CaPtAs$_2$O$_8$ in #12, -1% (001) biaxial strain
functional: r2SCAN meta-GGA
lowest optical phonon at the zone centre (negative if imaginary): 37.29 cm⁻¹
mean electronic relative permittivity: 3.957
long-wavelength refractive index (mean over directions): 1.989

Na$_2$Ag$_2$SeTe in #187
functional: DFT (PBEsol)
shear modulus (Hill average): 12.83 GPa
Young's modulus (Hill average): 34.07 GPa
elastic constant C11: 91.86 GPa
elastic constant C12: 62.00 GPa
elastic constant C13: 18.60 GPa
elastic constant C33: 21.30 GPa

Sr2CuO2Cl in R-3m
functional: PET-MAD-S 1.6+D3(BJ) (machine-learned potential)
lowest optical phonon at the zone centre (negative if imaginary): 59.52 cm⁻¹
mean lattice thermal conductivity at 300 K: 5.051 W/(m K)
lattice thermal conductivity across the c axis at 300 K: 5.477 W/(m K)
lattice thermal conductivity along the c axis at 300 K: 4.198 W/(m K)
mean lattice thermal conductivity at 300 K with a single isotope of each element: 5.102 W/(m K)

Ba$_2$InO$_3$F in #129, -1% (001) biaxial strain
functional: evGW@r²SCAN
computed band gap: 4.23 eV
experimental value: unstrained Ba2InO3F (P4/nmm): band gap 4.28 eV (powder, diffuse reflectance)

intermetallic NbCoGa$_2$ in #123
functional: r2SCAN meta-GGA
remark: without LO-TO splitting
highest zone-center phonon: 253 cm-1

intermetallic Ta$_2$Cr$_3$Mn in #166
functional: HSEsol
volume: 13.0 Å³/atom

ordered Sc$_{0.5}$In$_{0.5}$N in #164
functional: r2SCAN meta-GGA
bulk modulus: 199 GPa

CrAlH6 in R-3
functional: r2SCAN meta-GGA
lowest optical phonon at the zone centre (negative if imaginary): 278.8 cm⁻¹

intermetallic CaAg$_2$In in #225
functional: PET-OMAD-S (machine-learned potential)
longitudinal speed of sound in a polycrystal: 3.467 km/s
transverse speed of sound in a polycrystal: 1.651 km/s
elastic Debye temperature: 201.3 K

Ag$_2$CdGeSeTe$_3$ in #8
functional: PET-MAD-S 1.6 (machine-learned potential)
volume: 30.8 Å³/atom

TiSi$_3$O$_8$ in #81
functional: HSE06+BSE
binding energy of the lowest direct exciton: 2.689 eV
energy of the lowest bright exciton: 4.045 eV
refractive index at 589 nm with excitons: 1.597

CdO in P63mc
functional: r2SCAN meta-GGA
lowest optical phonon at the zone centre (negative if imaginary): 16.21 cm⁻¹